Q: What does r2SCAN give for Cd3Mn2O5 (space group P-1)?
A: The magnetic moment per atom is 0.0 μ_B/atom.

Task: estimate the LDA result for PdNi₉Al₂ (space group P4/mmm, tetragonal) ((001) biaxial strain, ε = -2%) (remark: doubtful).
Answer: magnetic moment per atom 0.2 μ_B/atom

Task: estimate the r2SCAN result for Na7Cr5O12 (space group C2/m).
Answer: magnetic moment per atom 0.5 μ_B/atom

Q: What does AM05 give for HfTiV₂Se₈ (space group Cmm2, orthorhombic)?
A: The magnetic moment per atom is 0.2 μ_B/atom.

Task: estimate the r2SCAN result for CuFeC2O6 (space group R-3) (-1.5% biaxial strain in the (0001) plane).
Answer: magnetic moment per atom 0.1 μ_B/atom

Task: estimate the PBEsol result for RuCo (space group Pm) (+1.5% biaxial strain in the (001) plane, other dimensions held).
Answer: magnetic moment per atom 0.5 μ_B/atom

Task: estimate the PBEsol result for Pb₂RuSnO₆ (space group P4/mmm, tetragonal) (15 GPa).
Answer: magnetic moment per atom 0.0 μ_B/atom

Q: What does PBEsol give for Mn3FeGe4 (space group R3) (at 4 GPa)?
A: The magnetic moment per atom is 0.9 μ_B/atom.

Q: What does r2SCAN give for V₂TlO₄ (space group Pnma, orthorhombic)?
A: The magnetic moment per atom is 0.4 μ_B/atom.

Task: estimate the PBEsol result for CuNi (space group P6̄m2, hexagonal) (at the lattice parameters of PdNi) (remark: doubtful).
Answer: magnetic moment per atom 0.1 μ_B/atom

Q: What does PBEsol give for Fe₂Ni₂N (space group Cmmm, orthorhombic)?
A: The magnetic moment per atom is 1.0 μ_B/atom.

Q: What does PBE give for NiFe (space group R3̄m, rhombohedral) ((0001) biaxial strain, ε = +1.5%)?
A: The magnetic moment per atom is 1.6 μ_B/atom.
Measurements on unstrained Fe0.5Ni0.5 (alloy, Fm-3m) find a saturation moment per atom of 1.65 μB (magnetisation).

Q: What does PBE+U give for V₄TlMn₃O₁₂ (space group Im3̄, cubic)?
A: The magnetic moment per atom is 0.9 μ_B/atom.

Task: estimate the rev-vdW-DF2 result for FeSe (space group P6₃mc, hexagonal).
Answer: magnetic moment per atom 0.6 μ_B/atom

Task: estimate the PBEsol result for VNbO4 (space group P21/c).
Answer: magnetic moment per atom 0.3 μ_B/atom

Q: What does PBE give for CoAg₃ (space group R3̄m, rhombohedral)?
A: The magnetic moment per atom is 0.4 μ_B/atom.

Task: estimate the vdW-DF-cx result for LaCrGe₃ (space group P6₃/mmc, hexagonal) (uniaxial [112̄0] strain of -3%).
Answer: magnetic moment per atom 0.3 μ_B/atom
Measurements on unstrained LaCrGe3 (hexagonal, P63/mmc) find a saturation moment per atom of 0.25 μB.

Task: estimate the PBE result for a sheet of VZrSe4 (+3.6% biaxial strain in its plane).
Answer: magnetic moment per atom 0.2 μ_B/atom

Task: estimate the PBEsol result for Sr5Cr5Si6 (space group Cm).
Answer: magnetic moment per atom 0.2 μ_B/atom

Q: What does PBE give for La₆Fe₆As₁₂P₅ (space group Fmm2, orthorhombic)?
A: The magnetic moment per atom is 0.0 μ_B/atom.

Task: estimate the PBE result for Co₃Pt₂Ni₃ (space group P4̄m2, tetragonal) ((001) biaxial strain, ε = +1.6%).
Answer: magnetic moment per atom 1.0 μ_B/atom

Q: What does PBE give for FeI₃O₉ (space group P6₃, hexagonal) (+2.4% strain along [0001], no Poisson relaxation) (remark: not the ground state; doubtful)?
A: The magnetic moment per atom is 0.4 μ_B/atom.

Task: estimate the PBE+D3(BJ) result for ordered FeSe₀.₂₅Te₀.₇₅ (space group P4mm, tetragonal) (uniaxial [100] strain of -4.5%).
Answer: magnetic moment per atom 1.0 μ_B/atom

Task: estimate the PBE+U result for BiFeTa2O8 (space group Cm) (+2% uniaxial strain along [010], other dimensions held).
Answer: magnetic moment per atom 0.4 μ_B/atom